Calculated properties

1. orthorhombic yttrium orthochromite, -1% (100) biaxial strain: r²SCAN (remark: not the ground state) volume 10.9 Å³ per atom
2. SiO2 (P6322), at 4 GPa: Tersoff (force field) (remark: without LO-TO splitting) top optical phonon 1291 cm⁻¹ [experiment: SiO2 (rutile (stishovite), P42/mnm) at ambient pressure: highest zone-centre phonon 967 cm⁻¹ (Raman scattering)]
3. MgCuO2 (P3m1, #156): r²SCAN (remark: doubtful: it includes the strain energy of another functional's geometry) energy of formation -1.72 eV per atom
4. SnSSe (Cm, #8), uniaxially strained by -2% along [010]: PBE+D3(BJ) mean electron mass 0.34 electron masses
5. VMoN2 (P-3m1), +3% biaxial strain in the (0001) plane, other dimensions held: CHGNet 0.3.0 (machine-learned potential) lowest optical phonon at the zone centre (negative if imaginary) -138.4 cm⁻¹
6. Ga2Al2P3As (Pm, #6): PBE+D3(BJ) mean electron mass 0.36 electron masses
7. BeSiN2 (P-6m2): PBE+D3(BJ) density of states within about 0.2 eV of the Fermi level 0.095 states/eV per atom
8. Cs2AuInBr6 (P4/mmm, #123): optB88-vdW energy of formation -1.57 eV per atom
9. ZrSi5C4Ge2 (R3, #146): LDA energy of formation 0.06 eV per atom
10. perovskite strontium tin oxide (Pnma, #62): PBE+D3(BJ) (remark: doubtful) hole mass (harmonic mean over directions) 1.884 m_e
11. Sr2ZrRuO6 (I4/m, #87), -4.5% (001) biaxial strain: GGA-PBEsol spin polarisation near the Fermi level -80.31 %, largest spin moment on one atom 1.364 μB, energy relative to the unstrained cell 58.19 meV/atom, mean in-plane stress, positive in tension -16.65 GPa
12. hcp La (P63/mmc), +2.4% uniaxial strain along [11-20], other dimensions held: LDA density of states within about 0.2 eV of the Fermi level 1.725 states/eV per atom, mean Fermi velocity 3.857 10⁵ m/s, energy relative to the unstrained cell 3.273 meV/atom, uniaxial stress, positive in tension 1.071 GPa